tetragonal Fe₂O(PO₄) (I4₁md) by DFT-r2SCAN => max. atomic moment 3.71 μ_B, μ_0M_s 0.00 T, ferromagnetic stabilization energy relative to the lowest competing magnetic order -85 meV per magnetic atom [measured: Fe2O(PO4) (Pnma): ordered moment 4.22 μB (for Fe, the larger of two iron sites, at 12.1 K)]
tetragonal sodium manganese chromium fluoride NaMnCrF₆ (P-42₁m) by r²SCAN+U => max. atomic moment 4.14 μ_B, μ_0M_s 0.00 T, ferromagnetic stabilization energy relative to the lowest competing magnetic order -12.2 meV per magnetic atom [measured: NaMnCrF6 (phase not stated): saturation moment per atom 0.67 μB (4.2 K)]
MnFeNiPt2 (Cm) by DFT-r2SCAN => max. atomic moment 3.84 μ_B, μ_0M_s 1.43 T, abs(P(E_F)) 38 %, ferromagnetic stabilization energy relative to the lowest competing magnetic order 7 meV per magnetic atom
tetragonal KNi₂TeS (I4mm) by DFT-r2SCAN (remark: the magnetic order is undecided) => max. atomic moment 0.77 μ_B, μ_0M_s 0.19 T, abs(P(E_F)) 41 %, ferromagnetic stabilization energy relative to the lowest competing magnetic order 3 meV per magnetic atom